Task: estimate the DFT-PBEsol result for Cu2InPa (Fm-3m, no. 225).
Answer: phonon-limited resistivity at 300 K 14.4 μΩ cm

Task: estimate the DFT-PBEsol result for BaSe3 (P-42_1m, no. 113) (temperature: 300).
Answer: lattice thermal conductivity in its best direction at 300 K by the Boltzmann equation in PBEsol 1.12 W/(m K), mean lattice thermal conductivity with one isotope of each element at 300 K by the Boltzmann equation in PBEsol 1.13 W/(m K), share of the heat-carrying phonons' scattering that is by four-phonon collisions at 300 K by the Boltzmann equation in PBEsol 6.9 %, free path beyond which half of the heat is carried at 300 K by the Boltzmann equation in PBEsol 12.3 nm, lattice thermal conductivity along a at 300 K by the Boltzmann equation in PBEsol 1.12 W/(m K) and lattice thermal conductivity along b at 300 K by the Boltzmann equation in PBEsol 1.12 W/(m K)
Experiment gives it a thermal conductivity of 1.07 W/(m K) (polycrystal, 295 K, total thermal conductivity of a semiconductor).

Q: What does a photodiode's simulation (drift-diffusion, with HSE06's gap and AMSET on r2SCAN's bands) give for Na2S5Si2 (Cmcm, no. 63)?
A: The bandwidth-efficiency product is 0.00 GHz and the quantum efficiency at 355 nm is 0.00 %.

Task: estimate the Boltzmann equation in PBEsol result for AlCuHg2Te4 (I-4, no. 82) (temperature: 300, grain: 20) (remark: without scattering by electrons).
Answer: mean lattice thermal conductivity at 300 K by the Boltzmann equation in PBEsol 1.68 W/(m K), lattice thermal conductivity in its worst direction at 300 K by the Boltzmann equation in PBEsol 1.64 W/(m K), ratio of the best direction's lattice thermal conductivity to the worst's at 300 K by the Boltzmann equation in PBEsol 1.06 and mean lattice thermal conductivity in grains of 20 nm at 300 K by the Boltzmann equation in PBEsol 0.494 W/(m K)

Task: estimate the DFT-r2SCAN result for Fe6Ga6Sc (Immm, no. 71).
Answer: magnetic moment 1.00 μB per atom

Task: estimate the DFT-r2SCAN result for CuGa2LiS4 (I-4, no. 82).
Answer: formation energy -0.95 eV per atom

Task: estimate the r2SCANh result for NaCaBe2(BO3)2F (Cc).
Answer: electronic permittivity 2.50, lowest optical vibration at Γ 66 cm⁻¹ and highest vibration at Γ, with the longitudinal shift 1439 cm⁻¹

Task: estimate the DFT-r2SCAN result for C3Gd2Mn2 (C2/m, no. 12).
Answer: formation energy -0.29 eV per atom

Task: estimate the Boltzmann equation in r2SCAN+U result for La2Ni2O5 (C2/c).
Answer: share of the lattice thermal conductivity that is tunnelling between modes at 300 K by the Boltzmann equation in r2SCAN+U 17.51 % and mean width of the phonons, as a share of their frequency, at 300 K by the Boltzmann equation in r2SCAN+U 3.84 %

Q: What does Boltzmann equation in r2SCAN+U give for FeMg2O4 (Cmmm, no. 65) (remark: without scattering by spins)?
A: The ratio of the best direction's lattice thermal conductivity to the worst's at 300 K by the Boltzmann equation in r2SCAN+U is 2.74, the lattice thermal conductivity in r2SCAN+U at 300 K in the worst direction is 14.6 W/(m K) and the mean lattice thermal conductivity at 300 K by the Boltzmann equation in r2SCAN+U is 23.70 W/(m K).

Task: estimate the r2SCAN+U result for LiMn16O32 (Pm, no. 6).
Answer: density 4.27 g/cm³ and energy above competing phases 17 meV/atom

Q: What does DFT-HSE06 give for Ag2GeMgTe4 (I-4, no. 82)?
A: The theoretical band gap is 1.09 eV.